Simulation summary

crystal & space group & case & method & remark & result & experiment \\
\hline
dihafnium sulfide & P6$_{3}$/mmc & external pressure of 12 GPa & PET-MAD-S 1.6 (machine-learned potential) & - & frequency of the lowest Γ-point optical mode (negative values denote imaginary frequencies) 77.39 cm^-1 & - \\
FeCo2NiB2 & Cm & +2% biaxial strain in the (010) plane & WC & - & degree of spin polarisation around E$_{F}$ -46.79 %; maximum local spin moment 1.957 Bohr magnetons & - \\
VAsF & Cmmm & - & DFT-PBEsol & not the ground state & volume per atom 15.0 Å3/atom & - \\
yttrium borate & Pnma & external pressure of 3 GPa & PBE+U & - & volume per atom 10.7 Å3/atom & YBO3 (Cmcm) at ambient pressure: volume = 10.89 Å³/atom (diffraction) \\
Ir$_{3}$Co$_{7}$ & P3m1 & biaxial ε$_{∥}$ = +1%, (0001) plane & PET-OMat-S (machine-learned potential) & - & strain energy 3.298 meV per atom; direction-averaged in-plane stress σ$_{ip}$ (positive for tension) 4.291 GPa & - \\
Hf$_{3}$GeSi$_{2}$N$_{8}$ & Pm & - & RPBE & - & electron band mass 0.43 m_e & - \\
GaInO$_{3}$ & R3c & biaxial ε$_{∥}$ = -1.5%, (0001) plane & DFT-PBE & - & lattice constant a 5.250 angstrom; unit-cell parameter c 14.22 angstrom; mass density 6.825 g/cc; nearest-neighbor distance averaged over all atoms 1.988 angstrom; shortest Ga nearest-neighbour distance 1.953 angstrom; largest Ga–ligand distance in the first coordination shell 2.131 angstrom & - \\
Fe$_{2}$Co$_{2}$PdNi$_{3}$ & Pmm2 & - & DFT-PBEsol & - & largest Pd–ligand distance in the first coordination shell 2.568 angstrom & - \\
WMoSe$_{4}$ & P$\bar{6}$m2 & biaxial ε$_{∥}$ = +1.5%, (0001) plane & GW (G₀W₀@PBEsol) & - & calculated bandgap 1.13 eV & Mo0.5W0.5Se2 (monolayer, P63/mmc): optical gap = 1.65 eV (monolayer, 12 K, photoluminescence) \\
In$_{2}$Al$_{2}$AsSb$_{3}$ & Pmm2 & - & PET-OMAD-S (machine-learned potential) & - & volume per atom 30.0 Å3/atom & - \\
Ga5P4As & R3m & - & MACE-MPA-0+D3(BJ) (machine-learned potential) & - & C$_{44}$ 35.76 GPa & - \\
TaNbS$_{2}$Se$_{2}$ & P3m1 & - & PBE+D3(BJ) & - & volume per atom 20.1 Å3/atom & - \\